DFT results

crystal & space group & functional & remark & formation energy from the elements [eV per atom] & measured \\
\hline
full-Heusler Co2TiGa & - & RPBE & - & -0.48 & formation enthalpy -0.562 eV per atom (give or take 0.027, at 298 K, by direct synthesis calorimetry) \\
B1 holmium mononitride & - & PBEsol & - & -1.89 & formation enthalpy -356 kJ/mol (rock salt) \\
Nowotny–Juza lithium zinc phosphide & - & vdW-DF-cx & - & -0.55 & - \\
sulvanite Cu3NbSe4 & P-43m & SCAN & - & -0.57 & - \\
monoclinic Li2SO4·H2O & P21 & r²SCAN+rVV10 & - & -1.78 & formation enthalpy -414.2 kcal/mol for Li2SO4(H2O) (298 K) \\
malayaite (CaSnSiO5) & - & HSE06, corrected for spin-orbit coupling & - & -2.59 & - \\
Co4Nb2O9 & P-3c1 & HSE06+D3 & D3 may have made this false & -2.08 & - \\
vysotskite (palladium(II) sulfide) & P42/m & PBEsol & - & -0.44 & formation enthalpy -75 kJ/mol, or -0.389 eV/atom \\
MoF5 & C2/m & HSEsol & it relaxed far from the starting structure & -2.58 & formation enthalpy -1387 kJ/mol (alkaline hydrolysis calorimetry) \\
Al2SiO4(OH)2 & Pnma & rev-vdW-DF2 & - & -2.53 & - \\
grossite (CA2) & - & SCAN & - & -3.36 & formation enthalpy -4004 kJ/mol (298 K) \\
α′-NaV2O5 & - & PBE+D3 & - & -2.35 & - \\